Computed values

[DFT-r2SCAN] Lu-Zn compound Lu₂Zn₁₇ (space group R-3m): atomic volume = 15.2 Å³ per atom; vs measured: volume = 15.85 Å³/atom (diffraction)
[RPBE] (110) half-Heusler HfNiSi surface, 8.1 Å film: electron affinity (EA) = 3.70 eV
[PET-MAD-S 1.6 (machine-learned potential)] rutile GeO2 (space group P42/mnm), (001) surface, 7.2 Å film: surface energy σ = 2.38 J m⁻²
[DFT-PBE] TiTaWMo (space group Cmm2), (010) surface, 4.5 Å film: N(E) within ~0.2 eV of EF = 1.029 states/eV per atom
[DFT-r2SCAN] (11-20) α-molybdenum diboride surface (space group P6/mmm), 4.5 Å film: average nearest-neighbour interatomic distance = 1.939 angstrom, vertical distance between the film's topmost and bottommost nuclei = 3.091 angstrom, shortest interatomic distance = 1.721 angstrom
[DFT (LDA)] (010) O₇Sc₂SiTi surface (space group Cm), 4.3 Å film: average nearest-neighbour interatomic distance = 1.760 angstrom, vertical distance between the film's topmost and bottommost nuclei = 3.096 angstrom, shortest interatomic distance = 1.606 angstrom
[DFT-PBE] (110) chalcopyrite copper gallium diselenide surface, 7.9 Å film (remark: doubtful: it includes the strain energy of another functional's geometry): surface energy σ = 0.31 J m⁻²
[HSE06@PBE] yttrium oxide (Y₂O₃) (space group R-3c): calculated band gap = 6.16 eV; vs measured: Y2O3 (cubic, Ia-3): band gap = 5.6 eV
[rev-vdW-DF2] hafnium zirconium selenide Hf₄ZrSe₁₀ (space group C2/m): atomic volume = 24.9 Å³ per atom
[PBE+D3(BJ)] copper indium aluminum oxide Cu₂InAlO₄ (space group P-3m1), (10-10) slab, 5.3 Å film (remark: doubtful: it includes the strain energy of another functional's geometry): surface energy σ = 0.98 J m⁻²
[RPBE] F₂NbS (space group P4/mmm), Ta dopant on a Nb site, 1 in 8: N(E) within ~0.4 eV of EF = 0.453 states/eV per atom
[DFT (LDA)] Ag-Cu-Sn compound Ag₂CuSn (space group Pmm2): N(E) within ~0.4 eV of EF = 0.277 states/eV per atom